DFT results

Crystal; Symmetry; System; Functional; Remark; Result; measured
NbZrCrN3; I4mm; -; GGA-PBEsol; -; "density of states within about 0.4 eV of the Fermi level 0.393 states/eV per atom; largest spin moment on one atom 2.583 μB"; -
Pt2CoNi2Al5; C2/m; -0.8% uniaxial strain along [010]; GGA-PBEsol; -; volume 12.7 Å³/atom; -
NbWS2Se2; -; freestanding sheet; revPBE; -; density of states within about 0.2 eV of the Fermi level 0.523 states/eV per atom; -
TiWGe2Si2; C2; -; GGA-PBE; -; density of states within about 0.2 eV of the Fermi level 0.399 states/eV per atom; -
LiAgB2Si2; P-3m1; -; r²SCAN; doubtful: it includes the strain energy of another functional's geometry; formation energy 0.14 eV/atom; -
Ge2V2Te5; P3m1; -; GGA-PBEsol; doubtful: it includes the strain energy of another functional's geometry; formation energy -0.08 eV/atom; -
SiS2; P21/c; +1.5% biaxial strain in the (100) plane; revPBE+D3(BJ); without LO-TO splitting; highest zone-center phonon frequency 594 cm-1; unstrained SiS2 (bulk chain structure of edge-sharing tetrahedra, Ibam): highest zone-centre phonon 630 cm⁻¹ (Raman)
PdNiGe2; P21/m; -0.75% uniaxial strain along [010]; GGA-PBEsol; -; volume 14.5 Å³/atom; -
MgAl; R-3m; -; MACE-MPA-0 (machine-learned potential); -; formation energy 0.03 eV/atom; -
Cu; Fm-3m; at 1.5 GPa; GGA-PBEsol; -; "density of states within about 0.2 eV of the Fermi level 0.294 states/eV per atom; mean Fermi velocity 11.01 10⁵ m/s; melting point 1446 K"; Cu (Fm-3m) at ambient pressure: melting point 1356 K (secondary reference point)
Cs2PbSnCl6; P4/m; -; GGA-PBEsol; -; volume 33.7 Å³/atom; -
VMoN2; P4/mmm; on the lattice of HfMoN2; AM05; -; net magnetic moment 0.20 μB/atom; -
ZnSiO3 (zinc metasilicate); Cm; -2% uniaxial strain along [001]; GGA-PBEsol; doubtful; hole mass (harmonic mean over directions) 1.424 m_e; -
Au2PbSb2; Cmcm; -; GGA-PBE; without LO-TO splitting; highest zone-center phonon frequency 211 cm-1; -
BaPbSn2O6; I-42m; +1.5% biaxial strain in the (001) plane; SevenNet-0 (machine-learned potential); -; volume 14.6 Å³/atom; -
PtAg6CuAl8; Pmmm; -; EAM (force field); doubtful: it relaxed to a cell whose proportions differ from the given one's by over 8%; volume 16.2 Å³/atom; -